DFT results

Crystal & Space group & System & Functional & Remark & Result & experimental value \\
\hline
ilmenite-type TlSbO3 & R-3, No. 148 & - & G0W0 with the Bethe-Salpeter equation (from r2SCAN) & - & energy of the lowest direct exciton by G0W0 and the Bethe-Salpeter equation 4.18 eV; calculated binding energy of the exciton that the optical gap counts 0.37 eV & - \\
CuMn2O6 & P-31m & - & r²SCAN & - & bulk modulus 185 GPa & - \\
monoclinic copper(II) oxide & C2/c, No. 15 & - & r2SCAN+U & - & volume 11 Å³ per atom & volume = 10.13 Å³/atom (diffraction) \\
Ba2Rh2Sn & C2/c, No. 15 & - & Ziman's formula (on r2SCAN's electron-phonon coupling, with PBEsol's spin-orbit correction) & - & rise of the phonon-limited resistivity with temperature at 300 K in r2SCAN, with any correction for spin-orbit coupling 0.342 % per K & - \\
Cu9(PO4)8 & P-1, No. 2 & - & r2SCAN+U & the magnetic order is undecided & largest atomic moment 0.74 μB; magnetisation 0.06 T; lead of parallel spins over the best other order 0.0 meV per magnetic atom & - \\
Be2PN3 & Cmc2_1, No. 36 & temperature: 300 & Boltzmann equation in PET-MAD, on a structure that the potential relaxed and DFT didn't & - & share of the lattice thermal conductivity that is tunnelling between modes at 300 K by the Boltzmann equation in a learned potential 0.21 %; share of the heat-carrying phonons' scattering that is by four-phonon collisions at 300 K by the Boltzmann equation in a learned potential 3.0 %; free path beyond which half of the heat is carried at 300 K by the Boltzmann equation in a learned potential 121.8 nm; lattice thermal conductivity along a at 300 K by the Boltzmann equation in a learned potential 87.87 W/(m K); lattice thermal conductivity along b at 300 K by the Boltzmann equation in a learned potential 109.32 W/(m K); lattice thermal conductivity along c at 300 K by the Boltzmann equation in a learned potential 136.27 W/(m K) & - \\
Ge3SiO8 & P3221 & - & DD-r2SCANH with spin-orbit coupling & - & calculated band gap 8.1 eV & - \\
Y3RuGe2(1 0 2) slab & Pnma, No. 62 & - & r²SCAN & - & work function 3.1 eV & - \\
SrIn2N2 & R-3m, No. 166 & - & r²SCAN & - & net moment 0.0 μB per atom & - \\
Cd3BeS4 & I-42m, No. 121 & - & HSE06, on the structure from r2SCAN & - & electronic permittivity in HSE06 5.18 & - \\
Ca3Al3NbSi2O14 & P321, No. 150 & - & G₀W₀@r2SCAN, with spin-orbit coupling where it matters, averaged at 300 K, over all directions & - & mean hole mass by G0W0 2.52 mₑ & - \\
LiAu2Ga2 & P-3m1, No. 164 & - & r2SCAN+rVV10 & - & shear modulus 35 GPa; Young's modulus 94 GPa & - \\
LaIrO4 & P2_1/c, No. 14 & - & r2SCAN+DMFT at 600 K & - & resistivity's change with a tenth of the assumed scattering rate 29 %; paramagnet's electronic thermal conductivity at 600 K by DMFT 3.1 W/(m K) & - \\
BaWN3 & P2_1/c, No. 14 & - & r²SCAN & - & energy of formation -0.8 eV per atom & - \\
In2TeSe4 & I4/m, No. 87 & - & r2SCAN+rVV10 & - & bulk modulus 25 GPa & - \\
ErCrTeO6(10-13) slab & P-31c, No. 163 & - & r2SCAN+U & may be polar & surface energy 1.4 J/m² & - \\
Cu2ZnSiTe2S2(0 0 1) slab & C2, No. 5 & - & r2SCAN+rVV10 & - & surface energy 0.6 J/m² & - \\
FeIr5 & Cmmm & - & r2SCAN, from the optical spectrum & - & plasma energy of the free electrons 4.53 eV & - \\
Fe3AlSi2(11-21) slab & P6/mmm, No. 191 & - & r²SCAN & - & surface energy 2.1 J/m² & - \\
Sc4SiS2 & Cmc21 & spin-orbit: if heavy & r2SCAN with the coupling to phonons & - & Sommerfeld coefficient γ in r2SCAN, with any correction for spin-orbit coupling 14.86 mJ/(mol K²) & - \\
anhydrous zinc sulfate(0 1 1) slab & Pnma, No. 62 & - & r²SCAN & - & surface energy 0.5 J/m² & - \\
Pd7Te & Fm-3m, No. 225 & - & r²SCAN & - & ratio of the second-greatest to the greatest of the three principal plasma energies 1; share of sunlight that a flat surface absorbs 34 %; transmittance of daylight through a film 10 nm thick 20 %; plasmonic quality −ε1/ε2 at 633 nm 0.42; reflectance at 633 nm 66 %; contrast of the reflectance between polarisations at 633 nm 0 points & - \\
β-NaFeO2-type magnesium silicon nitride(0 1 0) slab & - & - & r2SCAN+rVV10 & - & surface energy 2.4 J/m² & - \\
FeNi7(1 1 1) slab & Fm-3m, No. 225 & - & r²SCAN & - & surface energy 2.2 J/m² & - \\